DFT results

compound; symmetry; system; functional; remark; result; measured
TiCrC2; #166; neutral Ti-on-Cr antisite defect, 28-atom host supercell; r2SCAN meta-GGA; -; "average nearest-neighbor outward relaxation at the defect site 0.040 Å; maximum change in position of a host atom 0.045 Å"; -
(11-20)-oriented CuPt-ordered Ga2PAs surface; #160; 5.9 Å thick film; DFT (PBEsol); -; IP 5.18 eV; -
LuNi2B2C; I4/mmm; (100) surface, 6.9 Å film; r2SCAN meta-GGA; -; average DOS within approximately ±0.2 eV of the Fermi level 0.460 states/eV per atom; -
KSn2Cl5; #140; In incorporated on the Sn sublattice, doped with 12.5% indium; RPBE; -; "calculated widest gap in the density of states around EF 1.539 eV; calculated HOMO-LUMO energy gap ΔEHL 0.458 eV"; -
(001)-oriented IrRu2NiGe2 surface; #115; 18.7 Å thick film; DFT (PBE); -; surface energy γ 1.50 J m-2; -
(110)-oriented tetragonal zircon BiVO4 surface; #141; 10.5 Å thick film; r2SCAN meta-GGA; -; IP 7.99 eV; -
(001)-oriented CaC2 surface; #139; 6.3 Å thick film; DFT-LDA; -; IP 5.98 eV; -
InAlO3; #155; -; MACE-MPA-0 (machine-learned potential); -; K0 186 GPa; -
FeCo; #166; -; DFT (PBEsol); -; "cell parameter a 3.956 Å; lattice parameter c 4.843 Å; crystal density 8.710 g/cm3; mean NN distance 2.421 Å; average nearest-neighbor distance around Fe (CN = 8) 2.422 Å"; FeCo (wairauite, Pm-3m): density 8.23 g/cm³ (calculated from X-ray cell)
Pb2Ge5Si5; P3m1; neutral Ge vacancy (site 3 of 5), 36-atom cell, from the pure elements; PET-MAD-S 1.6 (machine-learned potential); -; formation energy 3.74 eV; -
TaW2MoSe8; #156; Bi incorporated on the W sublattice (site 2 of 2), doped with 25% bismuth; DFT-LDA; -; average DOS within approximately ±0.4 eV of the Fermi level 0.285 states/eV per atom; -
L12 FeNi3; Pm-3m; -; DFT (PBEsol); -; magnetic moment per atom 1.16 μB per atom; saturation moment per atom 1.183 μB (magnetic induction)
Ba2HF3; R3m; (11-20) surface, 6.6 Å film; DFT (PBEsol); -; E_vac − E_CBM 0.72 eV; -
orthorhombic Ca2Si; #62; Co incorporated on the Ca sublattice (4-fold site), 1 out of 16; r2SCAN meta-GGA; doubtful: the moment doesn't fit the electron count, so bands are partly filled on this k-mesh; "total spin moment ms of the cell 2.802 μB; maximum site-projected spin moment 1.919 μB"; -
ZrTiO4; I-4m2; (100) surface, 3.9 Å film; HSE06 hybrid DFT; -; IP 8.25 eV; -
MgZnTe2; P3m1; (11-20) surface, 8.9 Å film; PW91; doubtful: it includes the strain energy of another functional's geometry; surface energy γ 0.28 J m-2; -